Calculated properties

With LDA, we obtain for Si5CGe4 (space group Imm2, orthorhombic) (remark: without LO-TO splitting) a highest zone-center phonon frequency of 738 cm⁻¹.
Calculations on TiZrBa2O6 (space group P4/mmm, tetragonal) (-4.5% biaxial strain in the (001) plane) with PBE yield a calculated smallest direct gap of 2.021 eV.
With WC, we obtain for PdCs2F6 (space group Fm-3m, cubic) (+1% uniaxial strain along [111]) a mean electron effective mass of 3.89 electron masses.
Calculations on HgCdSTe (space group P3m1, trigonal) (-1% biaxial strain in the (0001) plane) with SevenNet-l3i5 (machine-learned potential) yield an energy relative to the unstrained cell of 1.237 meV/atom and a mean in-plane stress, positive in tension of -0.633 GPa.
With PBEsol, we obtain for Ta2Nb3C5 (space group R-3m) a volume of 11 Å³ per atom.
With PET-OMat-S (machine-learned potential), we obtain for AlNaSi (space group P4/nmm, tetragonal) (+1% biaxial strain in the (110) plane) (remark: without LO-TO splitting) a highest zone-center phonon frequency of 372 cm⁻¹.
Calculations on CuMnCl4 (space group Cmmm) with PBEsol yield a density of 3.618 g/cm³ and a mean distance from the Mn site to its 6 nearest neighbours of 2.415 Å.
With PET-OMAD-S (machine-learned potential), we obtain for ordered Sn0.25Ge0.75Se (space group Cmmm, orthorhombic) (remark: without LO-TO splitting) a highest zone-center phonon frequency of 162 cm⁻¹.
Calculations on NiCu (space group P-6m2) with rSCAN (remark: doubtful) yield a net magnetic moment of 0.2 μB per atom.
Calculations on Ni (space group Im-3m, cubic) with PBE yield a net magnetic moment of 0.5 μB per atom. Measurements on Ni (bcc, Im-3m) find a saturation moment per atom of 0.52 μB (film under 3.5 nm thick on GaAs(001)).
With LAK, we obtain for NbWO4 (space group P21/c, monoclinic) a density of states within about 0.4 eV of the Fermi level of 0.416 states/eV per atom.
Calculations on GeSiN2O (space group Cc, monoclinic) (-1.5% biaxial strain in the (001) plane) with PBE yield a calculated band gap of 3.8 eV.
With PBEsol, we obtain for AlIn2P3 (space group Cc, monoclinic) a formation energy of -0.3 eV per atom.
Calculations on In3Ag7 (space group P3m1, trigonal) (-0.75% biaxial strain in the (0001) plane) with r2SCAN+rVV10 yield a calculated band gap of 0.0 eV.
Calculations on VHfO4 (space group Cmmm, orthorhombic) (+2.25% uniaxial strain along [001]) with PBE yield a net magnetic moment of 0.2 μB per atom.
Calculations on cubic Na3SbSe4 (space group I-43m) (-1% biaxial strain in the (001) plane) with PBEsol (remark: without LO-TO splitting) yield a highest zone-center phonon frequency of 247 cm⁻¹.
With r2SCAN, we obtain for SnTaSr2O6 (space group P4/mmm, tetragonal) (at 5 GPa) a lattice constant a of 5.705 Å, a lattice constant c of 4.022 Å, a density of 7.241 g/cm³, a mean distance to the nearest neighbour of 2.178 Å and a mean distance from the Ta site to its 6 nearest neighbours of 2.010 Å.
With PET-MAD-S 1.6 (machine-learned potential), we obtain for CsRbBiTlCl6 (space group F-43m) a formation energy of -1.6 eV per atom.
Calculations on MgInAlO4 (space group R3m) with PBEsol yield a volume of 11 Å³ per atom.
Calculations on MoSeTe (space group P63mc) with PBE+D2 yield a formation energy of -0.4 eV per atom.
Calculations on Sn4S5Se2Te (space group Cm, monoclinic) with LDA yield a density of states within about 0.4 eV of the Fermi level of 0.160 states/eV per atom.
Calculations on GaIn5P6 (space group P3m1, trigonal) with GFN1-xTB (tight binding) (remark: without LO-TO splitting) yield a highest zone-center phonon frequency of 361 cm⁻¹.
With r2SCAN+D3(BJ), we obtain for SnSSe (space group Cm, monoclinic) (-2% biaxial strain in the (001) plane) a mean electron effective mass of 0.36 electron masses.
Calculations on BCT-ZnO with revPBE+D3(BJ) yield a hole mass (harmonic mean over directions) of 0.444 m_e. Measurements on ZnO (wurtzite, P63mc) find a hole mass of 0.59 m_e (single value).
Calculations on ZnCdSeTe (space group Pmm2, orthorhombic) with LDA (remark: without LO-TO splitting) yield a highest zone-center phonon frequency of 192 cm⁻¹.
Calculations on rhombohedral LaAlO3 (space group R-3c) with PBEsol yield a static dielectric constant of 27. Experiment gives LaAlO3 (R-3c) a static permittivity of 24 (perovskite, 300 K, length-dependent impedance measurement).
Calculations on ordered W0.75Mo0.25Se2 (space group Pmm2, orthorhombic) (at 1.5 GPa) with PBE+D3(BJ) yield a lattice constant a of 3.264 Å, a lattice constant b of 12.56 Å, a lattice constant c of 5.654 Å, a density of 9.163 g/cm³, a mean distance to the nearest neighbour of 2.528 Å and a shortest distance from Se to its first shell of neighbours of 2.524 Å.
Calculations on Cr2NaKSe4 (space group C2/m, monoclinic) (spins ferromagnetic) with PBEsol yield a lattice constant a of 14.21 Å, a lattice constant b of 3.752 Å, a lattice constant c of 6.507 Å, a density of 4.668 g/cm³, a mean distance to the nearest neighbour of 2.661 Å and a β of the conventional cell of 98.75 °.
Calculations on CdMgSSe (space group Pmm2, orthorhombic) (-1% biaxial strain in the (001) plane) with PBEsol yield a lowest optical phonon at the zone centre (negative if imaginary) of 60.13 cm⁻¹ and a mean electronic relative permittivity of 5.517.
Calculations on ZnCd2MgO4 (space group P3m1, trigonal) with HSE06 yield a calculated smallest direct gap of 1.501 eV.
With HSE06, we obtain for Cu2ScAlO4 (space group P-3m1) (on the lattice of Cu2GaAlO4) a calculated smallest direct gap of 3.334 eV.
Calculations on ordered Nb0.5Ta0.5Si (space group Pmmm, orthorhombic) with PET-OMat-S (machine-learned potential) yield a formation energy of -0.3 eV per atom.